Calculated properties

When hexagonal manganese monotelluride (MnTe) (space group P63/mmc, No. 194) is calculated with GGA-PBEsol, the volume per atom is 21 Å³ per atom. Experiment gives MnTe (Fm-3m) a volume of 26.73 Å³/atom (diffraction). When tetragonal Ti2MgCaP4 (space group P4/mmm, No. 123) is calculated with r²SCAN, the volume per atom is 18 Å³ per atom. We ran rev-vdW-DF2 on SbB3N4 (space group P-6m2) and found that its volume per atom is 11 Å³ per atom. We ran GGA-PBE on Li2ScTaRh4 (space group R-3m) and found that its volume per atom is 15 Å³ per atom. We ran GGA-PBE on monoclinic AlGaYN3 (space group P21, No. 4) (under uniaxial strain of +2.4% in the [010] direction) and found that its volume per atom is 13 Å³ per atom. We ran LDA on trigonal SnGeSe4 (space group P-3m1, No. 164) (under uniaxial strain of -2.4% in the [0001] direction) and found that its volume per atom is 23 Å³ per atom. When CsHgBr3 (space group Pm-3m) is calculated with GGA-PBEsol, the volume per atom is 34 Å³ per atom. As measured, it has a volume of 38.42 Å³/atom (diffraction). We ran SevenNet-0 (machine-learned potential) on orthorhombic CuCoNb (space group Imma, No. 74) and found that its volume per atom is 13 Å³ per atom. We ran MACE-MPA-0 (machine-learned potential) on CdGaS2Cl (space group P2/m) and found that its volume per atom is 24 Å³ per atom. When monoclinic Al2In2P3As (space group Pm, No. 6) is calculated with MACE-MPA-0 (machine-learned potential), the volume per atom is 24 Å³ per atom. When trigonal CrW2 (space group P-3m1, No. 164) is calculated with MACE-MPA-0 (machine-learned potential), the volume per atom is 15 Å³ per atom. We ran r²SCAN on tetragonal MgCd2Te3 (space group I-4m2, No. 119) and found that its volume per atom is 35 Å³ per atom. We ran EAM (force field) on orthorhombic MoWTa (space group Fmm2, No. 42) (biaxially strained by -1.6% in the (001) plane) and found that its volume per atom is 16 Å³ per atom. When orthorhombic Ge3Si11 (space group Imm2, No. 44) (at p = 1.5 GPa) is calculated with GGA-PBEsol, the volume per atom is 20 Å³ per atom. We ran LDA on rhombohedral Ge2ZrSnO6 (space group R3m, No. 160) (at p = 6 GPa) and found that its volume per atom is 13 Å³ per atom. We ran rev-vdW-DF2 on AlB2P3 (space group Cmcm) (at 3 GPa) and found that its volume per atom is 16 Å³ per atom. We ran LDA on tetragonal GeSnO2 (space group P4mm, No. 99) and found that its volume per atom is 15 Å³ per atom. We ran MEAM (force field) on MnFe4Co3 (space group Cmm2) (-0.75% biaxial strain in the (001) plane) and found that its volume per atom is 11 Å³ per atom. We ran PET-OMat-S (machine-learned potential) on rhombohedral Cu2SSe (space group R-3m, No. 166) and found that its volume per atom is 16 Å³ per atom. We ran Stillinger-Weber (force field) on tetragonal ZnCd2S2Se (space group I-4m2, No. 119) (biaxially strained by -0.5% in the (001) plane) and found that its volume per atom is 24 Å³ per atom. We ran WC on tetragonal AlGaAg2S4 (space group I-4, No. 82) (biaxially strained by +1.6% in the (001) plane) and found that its volume per atom is 21 Å³ per atom. We ran GGA-PBE on orthorhombic K2GeAs2 (space group Ibam, No. 72) and found that its volume per atom is 32 Å³ per atom. As measured, it has a volume of 30.58 Å³/atom (diffraction). When tetragonal Al3IrCoNi (space group P4mm, No. 99) is calculated with PET-OMat-S (machine-learned potential), the volume per atom is 12 Å³ per atom. We ran GGA-PBE on rhombohedral NbV3Li2O8 (space group R-3m, No. 166) and found that its volume per atom is 11 Å³ per atom. We ran GGA-PBEsol on hexagonal Ga6Ir6Mg (space group P6/mmm, No. 191) (at p = 4 GPa) and found that its volume per atom is 15 Å³ per atom. We ran AM05 on orthorhombic Ti3HfO8 (space group Immm, No. 71) (biaxially strained by +2.25% in the (001) plane) and found that its volume per atom is 11 Å³ per atom. We ran GGA-PBEsol on cubic CuLi2Sb (space group F-43m, No. 216) (biaxially strained by +1% in the (001) plane) and found that its volume per atom is 15 Å³ per atom. We ran GGA-PBE on hexagonal tantalum monophosphide (TaP) (space group P-6m2, No. 187) (biaxially strained by +2.4% in the (0001) plane) and found that its volume per atom is 16 Å³ per atom. We ran RPBE on Hf2Au3In3 (space group Amm2) and found that its volume per atom is 21 Å³ per atom. We ran GGA-PBE on tetragonal NbNO (space group I41md, No. 109) and found that its volume per atom is 13 Å³ per atom. Measurements on NbNO (P21/c) find a volume of 10.65 Å³/atom (diffraction). We ran GGA-PBEsol on Ti2PdNiSi4 (space group Pm) (at 4.5 GPa) and found that its volume per atom is 13 Å³ per atom. When tetragonal SnSi3 (space group P-4m2, No. 115) is calculated with r²SCAN, the volume per atom is 23 Å³ per atom.